DFT results

At the GGA-PBEsol level, M-GdNbO$_{4}$ shows an atomic volume of 12.4 Å³ per atom.
At the rev-vdW-DF2 level, monoclinic indium gallium sulfide (In$_{3}$GaS$_{4}$) in #8 (-2% biaxial strain in the (100) plane) shows an atomic volume of 24.8 Å³ per atom.
At the r2SCAN+rVV10 level, monoclinic SnGeSeTe in #6 (+3% biaxial strain in the (001) plane) shows an atomic volume of 29.2 Å³ per atom.
At the HSEsol level, cubic MgZrCoIn intermetallic in #216 shows an atomic volume of 16.3 Å³ per atom.
According to r²SCAN, CrAu3 in Pm-3m (spins parallel) has an atomic volume of 17.1 Å³ per atom.
According to GGA-PBEsol, Sn2SiGe2 in R3m (-2.4% biaxial strain in the (0001) plane) has an atomic volume of 25.8 Å³ per atom.
At the r²SCAN level, rhombohedral MgMnRu$_{2}$ intermetallic in #166 shows an atomic volume of 13.8 Å³ per atom.
According to DFT-LDA, CsCl-type CaTe (at 0.5 GPa) has an atomic volume of 27.4 Å³ per atom. Experiment gives CaTe (Fm-3m) at ambient pressure a volume of 31.93 Å³/atom (diffraction).
According to HSE, NiAgSn6 in R-3 has an atomic volume of 24.2 Å³ per atom.
According to r²SCAN, LiNbO3-type ZnGeO$_{3}$ in #161 has an atomic volume of 9.5 Å³ per atom.
At the r2SCAN+rVV10 level, C15 ZrMo$_{2}$ shows an atomic volume of 18.2 Å³ per atom. Measurements on ZrMo2 (Fd-3m) find a volume of 18.36 Å³/atom (diffraction).
According to r²SCAN, trigonal Ni$_{6}$FeIr intermetallic in #164 has an atomic volume of 11.3 Å³ per atom.
According to rev-vdW-DF2, Nb2Ta2SSe7 in P3m1 has an atomic volume of 21.4 Å³ per atom.
At the HSE level, rhombohedral Ti$_{2}$NbMo$_{3}$ intermetallic in #166 shows an atomic volume of 17.0 Å³ per atom.
At the B3LYP level, cubic NaBaHgBi intermetallic in #216 shows an atomic volume of 35.9 Å³ per atom.
At the HSE level, Ti2FeCu9 in P4/mmm (remark: doubtful: it relaxed to a cell whose proportions differ from the given one's by over 8%) shows an atomic volume of 13.3 Å³ per atom.
According to r²SCAN, tetragonal rubidium uranium oxide (Rb$_{2}$UO$_{4}$) in #139 has an atomic volume of 19.0 Å³ per atom.
At the GGA-PBEsol level, trigonal Ge$_{2}$HgS$_{2}$Te in #164 shows an atomic volume of 21.6 Å³ per atom.
At the PBEsol+U level, monoclinic silver bismuth oxide (AgBi$_{3}$O$_{6}$) in #10 shows an atomic volume of 15.1 Å³ per atom.
At the r²SCAN level, GdCoGe3 in I4mm shows an atomic volume of 17.6 Å³ per atom.
At the GGA-PBEsol level, orthorhombic magnesium tungsten oxide (Mg$_{2}$WO$_{5}$) in #63 shows an atomic volume of 12.0 Å³ per atom.
At the GFN1-xTB (tight binding) level, GaAl4As5 in I-4m2 (+2% uniaxial strain along [110]) shows an atomic volume of 22.3 Å³ per atom.
According to r2SCAN-L, cubic cadmium oxide (CdO) in #221 (at 3 GPa) has an atomic volume of 12.1 Å³ per atom. Measurements on CdO (Fm-3m) at ambient pressure find a volume of 12.94 Å³/atom (diffraction).
According to r²SCAN, Mg3Ni2PdGa3 in P-6 (+1% uniaxial strain along [11-20]) has an atomic volume of 15.0 Å³ per atom.
According to GGA-PBEsol, orthorhombic La$_{4}$Au$_{3}$Zn intermetallic in #25 has an atomic volume of 26.5 Å³ per atom.
According to MS0, tetragonal ZrNi$_{2}$Cu intermetallic in #139 has an atomic volume of 13.1 Å³ per atom.
At the rev-vdW-DF2 level, bismuthinite (Bi$_{2}$S$_{3}$) (+3% biaxial strain in the (100) plane) shows an atomic volume of 25.8 Å³ per atom. As measured, unstrained Bi2S3 (Pnma) has a volume of 24.91 Å³/atom (diffraction).
According to GGA-PBEsol, TiNi3AlGa in Pmm2 has an atomic volume of 12.2 Å³ per atom.
At the GGA-PBEsol level, tetragonal NbRu$_{3}$ intermetallic in #139 (-1.2% uniaxial strain along [001]) shows an atomic volume of 14.3 Å³ per atom.
At the r2SCAN+D3(BJ) level, triclinic C$_{8}$H$_{9}$NS in #2 shows an atomic volume of 10.0 Å³ per atom.
According to AM05, tetragonal Pt$_{2}$Pd$_{3}$ intermetallic in #139 has an atomic volume of 14.5 Å³ per atom.
According to GGA-PBEsol, orthorhombic Mg$_{2}$HfZrRh$_{2}$Ga$_{2}$ in #42 has an atomic volume of 17.1 Å³ per atom.